tetragonal Mg4SnO5 (space group I4) by PBEsol -> V/N 11.5 Å^3/atom
CaFeOS (space group Cmc21) by MACE-MPA-0 (machine-learned potential) (remark: doubtful: it relaxed to a cell whose proportions differ from the given one's by over 8%) -> V/N 18.2 Å^3/atom; vs expt.: CaFeOS (P63mc): volume 17.29 Å³/atom (293 K, diffraction)
tetragonal ZrNbGe (space group I4/mmm) by r2SCAN -> V/N 18.6 Å^3/atom
cubic cadmium oxide (CdO) (space group Fm-3m), ε_[001] = +1.5%, uniaxial by PET-OMAD-S (machine-learned potential) -> V/N 13.0 Å^3/atom; vs expt.: unstrained CdO (Fm-3m): volume 12.94 Å³/atom (diffraction)
rutile tantalum dioxide (space group P42/mnm), -3.6% (110) biaxial strain by r2SCAN -> V/N 11.1 Å^3/atom; vs expt.: unstrained TaO2 (I41/a): volume 11.31 Å³/atom (diffraction)
Sc2FeVO6 (space group R3), -2.4% biaxial strain in the (0001) plane by PBEsol (remark: doubtful) -> V/N 10.3 Å^3/atom
trigonal Ga4Al2PSb5 (space group P3m1) by SevenNet-0 (machine-learned potential) -> V/N 28.3 Å^3/atom
HfZr (space group P-6m2), +3% biaxial strain in the (0001) plane by rSCAN -> V/N 23.7 Å^3/atom